## antifluorite dirhodium phosphide
r2SCAN results
volume: 14 Å³ per atom
experiment: volume = 13.90 Å³/atom (diffraction)

## zinc telluride (ZnTe) in P3m1
r2SCAN results
volume: 29 Å³ per atom
experiment: ZnTe (F-43m): volume = 28.22 Å³/atom (diffraction)

## GeSi2O6 in C222, -0.5% biaxial strain in the (001) plane
PET-MAD-S 1.6 (machine-learned potential) results
volume: 14 Å³ per atom

## rock-salt lead monotelluride
PBE results
volume: 35 Å³ per atom
experiment: volume = 33.60 Å³/atom (diffraction)

## Nb2MoN3 in P-6m2
r2SCAN results
volume: 10 Å³ per atom

## Rb2Sr8Si3S5 in Fmm2
PBE results
volume: 32 Å³ per atom

## Li4Ti2SnSiO10 in P-4m2
SevenNet-l3i5 (machine-learned potential) results
volume: 11 Å³ per atom

## SnGe2Si2 in R3m
PBE results
volume: 25 Å³ per atom

## ScAl5N6 in P3m1
PBEsol results
volume: 11 Å³ per atom

## BAs in Fmm2
GFN1-xTB (tight binding) results
volume: 18 Å³ per atom
experiment: BAs (F-43m): volume = 13.63 Å³/atom (diffraction)

## CdHgZnSe3 in Imm2
Stillinger-Weber (force field) results
volume: 26 Å³ per atom

## SiGe in Pmma, biaxially strained by +0.5% in the (001) plane
PBE results
volume: 22 Å³ per atom

## BN in P63/mmc, +1% biaxial strain in the (0001) plane
vdW-DF-cx results
volume: 9 Å³ per atom
experiment: unstrained BN (P63/mmc): volume = 9.04 Å³/atom (diffraction)

## CdZnO2 in R3m
MACE-MPA-0+D3(BJ) (machine-learned potential) results
volume: 14 Å³ per atom

## B1 columbium carbide
SCAN results
volume: 11 Å³ per atom
experiment: volume = 11.16 Å³/atom (diffraction)

## ZrMoN2 in R-3m, biaxially strained by +1.5% in the (0001) plane
PBEsol results
volume: 11 Å³ per atom

## hcp Ag in P63/mmc
SevenNet-0 (machine-learned potential) results
volume: 18 Å³ per atom
experiment: volume = 17.81 Å³/atom (diffraction)

## In6GaAlN8 in Pm
GFN1-xTB (tight binding) results
volume: 16 Å³ per atom

## Hf3SnO8 in P-43m
LDA results
volume: 11 Å³ per atom

## Al4Te2SeS in P3m1
vdW-DF-C09 results
volume: 27 Å³ per atom

## TaNbVN3 in Amm2
PBEsol results
volume: 10 Å³ per atom

## Cr3MnSe4 in P2/m
LDA results
remark: not the ground state
volume: 17 Å³ per atom

## Sb2Se2Te in R3m, -1% biaxial strain in the (0001) plane
PBE+D3(BJ) results
volume: 28 Å³ per atom
experiment: unstrained Sb2Se2Te (R3m): volume = 28.79 Å³/atom (diffraction)

## Ge3Si2C in P3m1
GFN1-xTB (tight binding) results
volume: 20 Å³ per atom

## SnPbSTe in R3m, at 4.5 GPa
rev-vdW-DF2 results
volume: 27 Å³ per atom

## In2GaAl3P6 in P3m1
PET-OMat-S (machine-learned potential) results
volume: 23 Å³ per atom

## tetragonal perovskite lead(II) titanate, at 16 GPa
r2SCAN results
volume: 11 Å³ per atom
experiment: PbTiO3 (P4mm) at ambient pressure: volume = 12.67 Å³/atom (158 K, diffraction)

## Ge2SiC in Cm
PBEsol results
volume: 16 Å³ per atom

## TiTaC2 in P2/m, +1.5% uniaxial strain along [001]
PET-OMAD-S (machine-learned potential) results
volume: 10 Å³ per atom

## AgLiCuS2 in I-4m2, at 2 GPa
PBEsol results
volume: 15 Å³ per atom

## delta-titanium(III) nitride, biaxially strained by +3% in the (110) plane
r2SCAN results
volume: 10 Å³ per atom
experiment: unstrained TiN (Fm-3m): volume = 9.49 Å³/atom (diffraction)

## Cd2ReC2 in Imm2
PBEsol results
volume: 18 Å³ per atom